DFT results

Calculations on Nb2Ru3Sn2 (R3m) with r2SCAN yield a mean atomic volume of 17.5 Å3/atom.
With r2SCAN, we obtain for LaCu3Si2 (C2/m) an elastic constant C44 of 56.9 GPa, an elastic constant C55 of 80.0 GPa, an elastic constant C66 of 60.8 GPa, an elastic constant C15 of -21.1 GPa, an elastic constant C25 of -1.3 GPa and an elastic constant C35 of 10.3 GPa.
Calculations on KCuPdF6 (P2) with HSE06 yield a theoretical min. direct gap of 2.10 eV.
Calculations on Y2IrAuGa4 (Amm2) with r2SCAN yield an yttrium 4d occupation number per atom of 2.1, an occupied Y 4d band center relative to the Fermi level of -2.66 eV, an iridium 5d occupation number per atom of 8.0, an occupied Ir 5d band center relative to the Fermi level of -2.56 eV, a gold 5d occupation number per atom of 9.4 and an occupied Au 5d band center relative to the Fermi level of -5.55 eV.
Calculations on AgAu6 (R-3) with r2SCAN yield a bare conduction-electron plasma energy E_p of 8.48 eV, a minimum unscreened ħω_p over polarizations of 8.19 eV, a Q_LSP (−ε′/ε″) at 633 nm of 3.3, a solar absorptance α_s (opaque) of 17 %, a VLT (10 nm film) of 53 % and a width of the hyperbolic frequency range of 0.00 eV.
Calculations on Y3Cu6Sn5 (Immm) with r2SCAN yield a maximum ρλ over the transport axes of 43.8 ×10⁻¹⁶ Ω m².
Calculations on Pr2Be2SiO7 (P-421m) with r2SCAN shifted to the HSE06 gap yield a refractive index in the long-wavelength limit of 1.83, an optical permittivity ε_opt of 3.33, a refractive index at 589 nm of 1.85, an optical birefringence (λ → ∞) of 0.027, a birefringence value (Δn) at λ = 589 nm of 0.029 and an Abbe number (ν_d) of 58.
Calculations on KCu2Se2 (I4/mmm) with r2SCAN yield a R at λ = 450 nm of 10 %, a R at λ = 550 nm of 20 %, a R at λ = 633 nm of 13 % and a R at λ = 650 nm of 12 %.
With r2SCAN, we obtain for CaMgCu2Ge2 (P-3m1) an elastic constant C11 of 181 GPa, an elastic constant C12 of 49.6 GPa, an elastic constant C13 of 35.9 GPa, an elastic constant C33 of 101 GPa, an elastic constant C44 of 37.3 GPa and an elastic constant C14 of 10.4 GPa.
With r2SCAN, we obtain for HfTaCo (Ima2) an electric field gradient V_zz at Hf of 18.9 ×10²¹ V/m², an asymmetry parameter of the electric field gradient at Hf of 0.31, a Hf quadrupolar coupling constant C_Q (absolute value) of 1540 MHz, a maximum hafnium nuclear quadrupole resonance (NQR) frequency of 327 MHz, an electric field gradient V_zz at Ta of -17.4 ×10²¹ V/m² and an asymmetry parameter of the electric field gradient at Ta of 0.97.
Calculations on Cs2RbPbF6 (R-3m) with r2SCAN yield a shortest Pb–F bond length of 2.07 Å, a shortest Rb–F bond length of 2.66 Å and a shortest Cs–F bond length of 2.87 Å.
With r2SCAN, we obtain for CaLa3Sn12 (P4/mmm) an orbital-resolved DOS at E_F for Ca 3d (eV⁻¹ per Ca atom) of 0.26, an orbital-resolved DOS at E_F for La 5d (eV⁻¹ per La atom) of 0.46, an orbital-resolved DOS at E_F for La 4f (eV⁻¹ per La atom) of 0.24, an orbital-resolved DOS at E_F for Sn 5s (eV⁻¹ per Sn atom) of 0.084 and an orbital-resolved DOS at E_F for Sn 5p (eV⁻¹ per Sn atom) of 0.45.
With r2SCAN, we obtain for barium fluoride (BaF2) (P6_3/mmc) a conduction-band effective mass of 0.62 mₑ.
Calculations on PbCuTe2O7 (Pbcm) with HSE06 yield a theoretical min. direct gap of 3.52 eV and a theoretical band gap with SOC of 3.48 eV.
With r2SCAN+U, we obtain for Ba2CrO4 (P2_1/c) a mean atomic volume of 17.0 Å3/atom. When Ba2CrO4 (Pna21) is measured, the volume is 16.76 Å³/atom (diffraction).
With r2SCAN, we obtain for Na2MnGe2S6 (Cc) a ⟨q_Bader⟩(Na) of 0.88 e, a ⟨q_Bader⟩(Mn) of 1.22 e, a ⟨q_Bader⟩(Ge) of 1.43 e and a ⟨q_Bader⟩(S) of -0.97 e.
With r2SCAN+rVV10, we obtain for Cs2LaGdS4 (P-3m1) a ⟨q_Bader⟩(Cs) of 0.78 e, a ⟨q_Bader⟩(La) of 1.91 e, a ⟨q_Bader⟩(Gd) of 1.96 e and a ⟨q_Bader⟩(S) of -1.36 e.
Calculations on emplectite BiCuS2 with r2SCAN+rVV10 yield a conduction-band effective mass of 0.59 mₑ.
With r2SCAN, we obtain for Zr2AgGa (Fm-3m) a shortest Zr–Ag bond length of 2.93 Å and a shortest Zr–Ga bond length of 2.93 Å.
With r2SCAN, we obtain for YHf2Zn6 (P6/mmm) a N(E_F) of 0.45 per eV per atom.
With r2SCAN+rVV10, we obtain for CrNbS5 (P2_1/m) a ΔE_f of -0.93 eV atom⁻¹.
With r2SCAN, we obtain for Y3Mg3PdCuZn (P-6) an interband ε_2 at 3 eV of 7.3 and an interband ε_2 at 5 eV of 6.5.
Calculations on C12H18 (P-1) with r2SCAN+rVV10 yield an elastic shear modulus of 6.2 GPa, a modulus of elasticity in tension of 16.1 GPa, a ν of 0.29, a density of 1.19 g cm⁻³, a bulk modulus of 12.2 GPa and a universal elastic anisotropy index of 9.6.
With r2SCAN shifted to the HSE06 gap + spin-orbit coupling, we obtain for KCa2BiCl8 (P2/m) a refractive index in the long-wavelength limit of 1.82, an optical permittivity ε_opt of 3.31, a refractive index at 589 nm of 1.88, an optical birefringence (λ → ∞) of 0.022, a birefringence value (Δn) at λ = 589 nm of 0.021 and an Abbe number (ν_d) of 17.
Calculations on Sb-121 Moessbauer spectrometry of AlSbI6 (C2/m) with r2SCAN+rVV10 yield a chemical isomer shift of antimony with respect to InSb of -6.76 mm/s, a Sb Mössbauer quadrupole coupling constant e²qQ of -9.19 mm/s, an electric field gradient V_zz at Sb of 21.0 ×10²¹ V/m² and an asymmetry parameter of the electric field gradient at Sb of 0.68.
Calculations on YMgPd (P-62m) with r2SCAN yield a R at λ = 450 nm of 45 %, a R at λ = 550 nm of 62 %, a R at λ = 633 nm of 62 % and a R at λ = 650 nm of 63 %.
Calculations on Mg(ClO2)2·6H2O (P4_2/nmc) with r2SCAN+rVV10 yield a Cl quadrupolar coupling constant C_Q (absolute value) of 107 MHz and a maximum chlorine nuclear quadrupole resonance (NQR) frequency of 55.4 MHz.
Calculations on La2PdAu (Amm2) with r2SCAN yield an interband ε_2 at 3 eV of 9.8 and an interband ε_2 at 5 eV of 5.5.
Calculations on BiMgAuTe3 (P2_1/m) with r2SCAN+rVV10 yield a theoretical bandgap energy of 0.00 eV.
With r2SCAN+U, we obtain for YBi2FeO6 (R3) an AFM ordering temperature (T_N) of 8.3 K, a mean-field critical temperature of 13 K, a Weiss temperature of -23 K, a bandwidth of spin-wave excitations of 1.9 meV, a maximum magnon velocity of 1.4 km s⁻¹ and a minimum magnon velocity v_min of 0.64 km s⁻¹.
With r2SCAN, we obtain for ZrAu6Ga (C2/m) a N(E_F) of 0.23 per eV per atom.
Calculations on Ti3NiC (Cmcm) with r2SCAN yield a maximum ρλ over the transport axes of 36.4 ×10⁻¹⁶ Ω m².